First-principles data

compound; space group; system; theory; remark; result; measured
La8AgCu2(010) slab; C2/m, #12; 7.7 Å film; r2SCAN+SOC; -; calculated E_gap 0.00 eV; -
H2PbAlO2F3; P-1; -; PBEsol; -; volume 11.0 Å³ per atom; volume = 11.03 Å³/atom (diffraction)
Pt2GeSi2(010) slab; P2_1/m, #11; 5.4 Å film; HSE06; -; calculated E_gap 0.00 eV; -
Ca2Ag4ZnGa3; C222, #21; -; HSE06; -; average DOS within approximately ±0.4 eV of the Fermi level 0.389 states/eV per atom; -
FePtSb6; C2/m, #12; -; HSE06; -; "calculated widest gap in the density of states around EF 0.586 eV; calculated energy gap between occupied and unoccupied states 0.586 eV"; -
Te(001) slab; Pm-3m, #221; 13.0 Å film; mBEEF; -; calculated E_gap 0.00 eV; bulk Te (hexagonal, P3121): band gap = 0.33 eV
Y8SnSb3Te4; R-3m, #166; neutral Sb vacancy (VSb), 32-atom cell, from the pure elements; PBEsol; -; E_f 3.50 eV; -
TaW2Mo8(110) slab; C2/m, #12; 12.4 Å film; EV93; -; calculated E_gap 0.00 eV; -
Ru2CoCu; P-6m2; -; PBEsol+DMFT; -; "largest long-lived d-shell local moment in the paramagnetic state 0.485 μB; max. instantaneous d moment 1.612 μB; QP mass enhancement 1.475"; -
HfTi2Te3; P-62c, #190; -; r2SCAN-L; doubtful: it includes the strain energy of another functional's geometry; formation energy from the elements -0.65 eV atom⁻¹; -
WPt3Cu2; P4/mmm; -; PET-OMAD-S (machine-learned potential); -; lowest Γ-point phonon frequency excluding acoustic modes (imaginary reported as negative) 61.43 cm⁻¹; -
La2Pd4AuAl3; P-4m2, #115; neutral Al-on-La antisite (AlLa), 40-atom cell; PBEsol; -; average DOS within approximately ±0.4 eV of the Fermi level 0.542 states/eV per atom; -